Formula, Space group, Case, Theory, Remark, Result, measured
L10 CoPt, -, -0.75% biaxial strain in the (001) plane, PBEsol, -, magnetic moment per atom 1.1 μB per atom, unstrained CoPt (P4/mmm): net moment = 1.2 μB/atom
Pt4 Sc5 Zn1, P4/mmm, -, MS-PBEl, -, mean density of states in a window of roughly ±0.2 eV centred on E_F 0.509 states/eV per atom, -
Al1 Ca1 Cl5, C2/c, on the lattice of CaTiCl5, HSE06, -, computed smallest direct gap 4.905 eV, -
PtTe, P42/m, -, r2SCAN, -, ΔH_f -0.3 eV/atom, -
3R-TaSe2, -, at 4 GPa, rVV10, -, mean density of states in a window of roughly ±0.2 eV centred on E_F 0.816 states/eV per atom; average Fermi velocity 2.730 10⁵ m/s, -
C16H4I4Sb4, P-1, at 1.5 GPa, LDA, -, mean density of states in a window of roughly ±0.4 eV centred on E_F 0.066 states/eV per atom, -
In1 Sb1 Se3, Cmc21, -, PBEsol0, -, computed smallest direct gap 2.004 eV, In1 Sb1 Se3 (Pnma): band gap = 0.92 eV (optical measurement)
COSe, R3m, -, r2SCAN+D3(BJ), doubtful, electron effective mass m* 1.51 mₑ, -